Crystal  Symmetry  experiment  Method  Mean atomic volume [Å³ per atom]
Sn  I4/mmm, No. 139  Sn (I41/amd): volume 27.05 Å³/atom (diffraction)  r2SCAN+rVV10  36.9